DFT results

Compound & Space group & Case & Method & Remark & Result & lab value \\
\hline
VSn3Se8 & P-3m1 & -1.5% biaxial strain in the (0001) plane & rev-vdW-DF2 & - & a-axis lattice constant 3.731 angstrom; c 24.23 angstrom; theoretical density 5.907 g/cm^3; average distance from each atom to its closest neighbor 2.674 angstrom; smallest first-neighbour distance of tin 2.710 angstrom; maximum first-shell Sn–neighbour separation r_max 2.711 angstrom & - \\
MoSnS₄ & - & 2D sheet, +3.2% biaxial strain in its plane & HSE12s & - & conduction band minimum below the vacuum level 6.1 eV & - \\
rhombohedral Mg₂Cd₅Te₇ & R3m & - & AM05 & - & calculated direct gap E_g,dir 0.968 eV & - \\
monoclinic NiPd₂Fe & P2/m & at 4 GPa & r2SCAN+SOC & - & calculated band gap E_g 0.0 eV & - \\
TiNi2Al & Fm-3m & +1.6% biaxial strain in the (001) plane & LAK & - & volume per atom 13 A^3/atom & - \\
tetragonal MoZrSi & I4/mmm & - & WC & - & electronic density of states near the Fermi level (within about 0.2 eV) 0.560 states/eV per atom & - \\
Na3Ba3As2Bi & P-62m & at 4.5 GPa & GW (G₀W₀@HSE06) & - & calculated direct gap E_g,dir 1.610 eV & - \\
tetragonal VHf₈ & I4/mmm & - & DFT (r2SCAN) & - & formation energy 0.2 eV/atom & - \\
NbMo2Pt2Si6 & Cm & - & PET-OMat-S (machine-learned potential) & - & bulk modulus K 180 GPa & - \\
triclinic C₆H₈Cl₄Hg₂N₂ & P1̄ & - & HSE06+D3(BJ) & - & volume per atom 14 A^3/atom & volume = 13.95 Å³/atom (100 K, diffraction) \\
orthorhombic C₂H₁₀N₂O₅ & P2₁2₁2 & - & r2SCAN+D3(BJ) & - & CBM effective mass 1.79 m_0 & - \\
cubic TaZrK₂N₆ & Fm3̄m & - & hybrid DFT (HSE06) & - & calculated band gap E_g 0.0 eV & - \\
tetragonal In₃Sc₄N₇ & I4/mmm & I4/mmm order with 57% unlike pairs & DFT (PBEsol) & - & calculated direct gap E_g,dir 0.501 eV & - \\
orthorhombic MnSi₆ & Cmcm & on the lattice of MnAl6 & DFT (r2SCAN) & - & electronic density of states near the Fermi level (within about 0.4 eV) 0.460 states/eV per atom; spin polarization P close to the Fermi level 2.75 %; maximum atom-resolved spin moment 2.787 μB & - \\
monoclinic AgScS₂O₈ & C2/m & - & MACE-MPA-0 (machine-learned potential) & - & volume per atom 15 A^3/atom & - \\
rhombohedral CdRb₄As₂ & R3̄m & - & DFT (PBEsol) & - & lowest zone-center optical phonon frequency (negative if imaginary) 30.83 cm⁻¹ & - \\
monoclinic PtFeAs₆ & C2/m & - & DFT (r2SCAN) & doubtful: the gap is so narrow that the bands may be crossed or inverted & calculated direct gap E_g,dir 0.124 eV & - \\
orthorhombic Al₆Cu₅ & Immm & - & DFT (r2SCAN) & - & volume per atom 14 A^3/atom & - \\
tetragonal AlGaIn₂As₄ & I4̄2m & - & TM & - & calculated band gap E_g 0.6 eV & - \\
BaCrPO6 & P312 & - & MACE-MPA-0 (machine-learned potential) & - & volume per atom 13 A^3/atom & - \\
rhombohedral CsSbTe₂ & R3m & +2.4% shear strain between [0001] and [11-20] & DFT (PBEsol) & - & CBM effective mass 0.14 m_0 & - \\
tetragonal Ni₂P & P4₂/mnm & - & DFT (r2SCAN) & - & formation energy -0.1 eV/atom & Ni2P (P-62m): formation enthalpy = -44 kcal/mol, or -0.636 eV/atom (298 K) \\
trigonal AlAgBaF₆ & P312 & at 6 GPa & AM05 & doubtful & hole eff. mass (directional harmonic avg.) 6.121 m_0 & - \\
orthorhombic GeSeTe & Immm & - & r2SCAN+D3(BJ) & - & calculated band gap E_g 0.0 eV & - \\